DFT results

orthorhombic Ba2PdO3 (space group Immm, orthorhombic), (100) surface plane, 7.7 Å thick film; PBEsol; work function: 1.72 eV
orthorhombic tungsten diphosphide (space group Cmc2_1, orthorhombic), (010) surface plane, 11.1 Å thick film; PBEsol; work function: 4.94 eV
tetragonal LaOs2Si2 (space group I4/mmm, tetragonal), (100) surface plane, 6.3 Å thick film; PBEsol; work function: 4.17 eV
NbMoS4 (space group Cm), sheet, 2 layers; vdW-DF-C09; work function: 6.20 eV
KTl2Bi (space group Fm-3m), (110) surface, 5.8 Å film; PBE (remark: doubtful); work function: 2.94 eV
orthorhombic titanium monosilicide (space group Cmmm, orthorhombic), (010) surface plane, 22.7 Å thick film; PBEsol; work function: 3.66 eV
monoclinic TiMoS4 (space group Pm, monoclinic), sheet, layer count 2; PBEsol; work function: 6.18 eV
face-centered cubic rhodium metal, (110) surface plane, 4.0 Å thick film; PBE; work function: 4.38 eV [measured: work function 4.8 eV ((110) face)]
monoclinic YSc2In2N5 (space group C2/m, monoclinic), (100) surface plane, 4.7 Å thick film; PBE; work function: 4.69 eV
W5Mo (space group Cmmm), (010) surface, 4.5 Å film; LDA; work function: 4.82 eV
Ru2PtNi (space group Cm), (010) surface, 8.0 Å film; PBE; work function: 4.46 eV
RhPd2 (space group C2/m), (100) surface, 20.2 Å film; PBE; work function: 5.25 eV
tetragonal IrPd2NiGe2 (space group P4/nmm, tetragonal), (100) surface plane, 3.7 Å thick film; PBEsol; work function: 4.98 eV
tetragonal niobium phosphide (space group I4_1md, tetragonal), (110) surface plane, 7.0 Å thick film; PBEsol; work function: 4.00 eV
Li3LaBi2, (10-10) film, approximately 12 Å thick, with In on the outermost Li sites; PBEsol; work function: 4.56 eV
trigonal Rh3Si2 (space group P-3m1, trigonal), (0001) surface plane, 20.2 Å thick film; PBEsol; work function: 4.79 eV